Calculated properties

With GGA-PBE, we obtain for TaZrSi (I4/mmm, #139) a calculated VBM–CBM gap of 0.00 eV.
Calculations on RbAu2Br5Cl2 (C2/c) with HSE yield a calculated smallest direct band-gap energy E_g,dir of 1.65 eV.
Calculations on CrTiCl4 (C2/c) with r2SCAN+U+rVV10 yield a density of 2.90 g/cm^3 and a decomposition energy (negative if stable) of 14 meV per atom.
With HSE, we obtain for ZnCsSb (P63/mmc, #194) a calculated VBM–CBM gap of 1.12 eV.
With r2SCAN+rVV10, we obtain for Mn2Ni3P3 (I4/mmm) a site magnetic moment (max.) of 3.36 Bohr magnetons, a μ_0M of 0.00 T, a magnitude of the spin polarisation of the Fermi-level density of states of 10 % and a min(E_non-FM) − E_FM of -171 meV per magnetic atom.
With HSE, we obtain for uranium diarsenide (Cmmm, #65) a density of 8.44 g/cm^3.
When CuGd2RbSe4 (Cmcm) is measured, the volume is 26.63 Å³/atom (diffraction). With r²SCAN, we obtain for CuGd2RbSe4 (Cmcm, #63) a cell volume per atom of 26.9 Å3/atom.
With r2SCAN+rVV10, we obtain for Bi2Ge5S8 (Cm, #8) a density of 5.10 g/cm^3, a decomposition energy (negative if stable) of 85 meV per atom and a cohesive energy of 3.60 eV/atom.